{"compound": "Mg2GeSiAs4", "space_group": "I-4", "method": "r²SCAN", "lattice thermal conductivity κa at room temperature from r2SCAN BTE calculations [W m-1 K-1]": 16.69, "b-axis lattice thermal conductivity at room temperature from the Boltzmann transport equation with r2SCAN [W m-1 K-1]": 16.69, "lattice thermal conductivity κL in the c direction at room temperature from the phonon BTE with the r2SCAN functional [W m-1 K-1]": 17.92, "phonon MFP at 50% of cumulative κL at room temperature from the Boltzmann transport equation with r2SCAN [nm]": 235.7, "direction-averaged phonon thermal conductivity of the isotopically pure crystal at room temperature from the Boltzmann transport equation with r2SCAN [W m-1 K-1]": 17.40, "4ph scattering rate Γ_4ph normalised by the total rate for heat-carrying modes at room temperature (BTE with r2SCAN force constants) [%]": 9.7}
{"compound": "CaIrSi3 (calcium iridium silicide)", "space_group": "I4mm", "method": "r²SCAN, from the Fermi surface", "average plasma frequency ωp [eV]": 4.39}
{"compound": "2H-AgFeO2", "space_group": "P63/mmc", "method": "r²SCAN+U", "density [g/cm³]": 6.51, "formation energy with respect to competing phases [meV atom⁻¹]": -30, "measured": "AgFeO2 (delafossite, R-3m): density = 6.39 g/cm³ (single crystal, Berman balance in toluene)"}
{"compound": "La3N2Se", "space_group": "P-3m1", "method": "r²SCAN", "compression modulus [GPa]": 105}
{"compound": "SnIrO4", "space_group": "Cmmm", "method": "r²SCAN+DMFT at 600 K", "sensitivity of the electrical resistivity to a factor-of-ten decrease in the assumed scattering rate [%]": 30, "electronic thermal conductivity κe in the paramagnetic state at 600 K from DMFT [W m-1 K-1]": 0.7}
{"compound": "CaRh2Si2", "space_group": "I4/mmm", "method": "r²SCAN", "E_form [eV per atom]": -1.04}
{"compound": "Lu3CuO6 (lutetium copper oxide)", "space_group": "P-1", "method": "HSE", "computed minimum direct band gap [eV]": 2.43, "computed E_gap with SO coupling [eV]": 2.00, "density [g/cm³]": 9.25, "formation energy with respect to competing phases [meV atom⁻¹]": 61}
{"compound": "Sc-Pt-Cu compound ScPtCu2", "space_group": "Pmmn", "method": "r²SCAN", "modulus of rigidity (G) [GPa]": 44, "modulus of elasticity [GPa]": 119}
{"compound": "SrAl2O4 (strontium aluminum oxide)", "space_group": "P2_1", "method": "r²SCAN", "net spin moment [μB per atom]": 0.00}
{"compound": "Co-Rh compound Co5Rh", "space_group": "Cm", "method": "GGA-PBEsol", "density [g/cm³]": 9.96, "formation energy with respect to competing phases [meV atom⁻¹]": 35, "density of states at the Fermi level [per eV per atom]": 1.00}
{"compound": "La3ZnO6", "space_group": "Cmc21", "method": "r²SCAN", "modulus of rigidity (G) [GPa]": 37, "modulus of elasticity [GPa]": 99}
{"compound": "InSn4Te5 (indium tin telluride)", "space_group": "R-3m", "system": "(10-17) surface", "method": "r²SCAN+rVV10", "work function Φ [eV]": 4.42}
{"compound": "Sc8N5 (scandium nitride)", "space_group": "R-3m", "system": "(01-15) surface", "method": "r²SCAN", "γ_surf [J m⁻²]": 1.81}
{"compound": "Zr-Pd-Zn compound Zr6PdZn", "space_group": "Pm-3", "method": "GGA-PBEsol", "E_form [eV per atom]": -0.24}
{"compound": "AgZn2GaSe4", "space_group": "I-42m", "method": "r²SCANh", "computed VBM–CBM gap [eV]": 1.88}
{"compound": "KSrNb2O6F", "space_group": "Immm", "method": "r²SCAN", "net spin moment [μB per atom]": 0.00}
{"compound": "Zr6Sn2O (zirconium tin oxide)", "space_group": "P4/mnc", "system": "(0 0 1) surface", "method": "GGA-PBEsol", "γ_surf [J m⁻²]": 1.56}
{"compound": "CaZn2N2 (calcium zinc nitride)", "space_group": "P-3m1", "method": "r²SCAN, at 300 K with vibrations", "mean atomic volume at room temperature (r²SCAN, lattice vibrations included) [Å^3/atom]": 12.43}
{"compound": "Bi7O5F11", "space_group": "C2", "method": "r²SCAN", "net spin moment [μB per atom]": 0.00}
{"compound": "beta-Be3N2", "method": "rev-vdW-DF2", "volume [Å^3/atom]": 6.8, "measured": "Be3N2 (Ia-3): volume = 6.75 Å³/atom (diffraction)"}
{"compound": "MgFeO(BO3)", "space_group": "Pnma", "method": "harmonic phonons in HSE06 (as a correction to r²SCAN's, with PBEsol+U's Born charges)", "average phonon frequency (HSE06) [cm-1]": 495, "E_ZPE from HSE06 phonons [meV atom⁻¹]": 92.0, "minimum phonon frequency over cell-doubling q-points from HSE06 (negative values denote imaginary frequencies) [cm-1]": 61, "highest phonon wavenumber from the HSE06 hybrid functional [cm-1]": 1474, "1D u_rms (Mg, 0 K, HSE06) [Å]": 0.0505, "HSE06 mean force constant of Mg [N/m]": 164.6}
{"compound": "Ti6GaSb (titanium gallium antimonide)", "space_group": "Pm-3", "method": "r²SCAN", "volume [Å^3/atom]": 17.0}
{"compound": "Ti-Co-Ga compound TiCo3Ga2", "space_group": "P-3m1", "system": "(10-14) surface", "method": "r²SCAN", "work function Φ [eV]": 4.63}
{"compound": "Fe-Sn compound Fe3Sn", "space_group": "P6_3/mmc", "method": "OFR2", "E_form [eV per atom]": 0.06}
{"compound": "Y-Pd compound Y3Pd2", "space_group": "R-3", "method": "r²SCAN+rVV10", "compression modulus [GPa]": 73}
{"compound": "Ba2BiScO6 (barium bismuth scandium oxide)", "space_group": "Fm-3m", "system": "(1 0 0) surface", "method": "r²SCAN", "γ_surf [J m⁻²]": 1.11}
{"compound": "triclinic NbBiO4", "method": "r²SCAN", "static k value": 45.6, "measured": "NbBiO4 (Pnna): static permittivity = 41 (ceramic, sintered at 920 C with ZnO-B2O3 aid, microwave frequency)"}
{"compound": "Pd6Ag2P (palladium silver phosphide)", "space_group": "Fm-3m", "system": "(2 1 1) surface", "method": "r²SCAN", "remark": "perhaps lowered by a distortion", "γ_surf [J m⁻²]": 1.35}
{"compound": "TaMoSe4", "space_group": "P-6m2", "method": "r²SCAN, for the best-conducting or the mean polarisation", "photon energy at which the interband ε2 reaches 1 for the best-conducting or the mean polarization [eV]": 0.78, "ħω_p of the lowest plasmon (most conductive polarisation or polarisation average) [eV]": 0.60}
{"compound": "mullite-type Mn2BiO5", "method": "r²SCAN", "E_form [eV per atom]": -1.87}
{"compound": "Sr3B2S6", "space_group": "C2/c", "method": "r²SCAN", "computed VBM–CBM gap [eV]": 2.66}
{"compound": "Zr3GeSi", "space_group": "Cmmm", "system": "(0 1 0) surface", "method": "r²SCAN", "work function Φ [eV]": 3.33}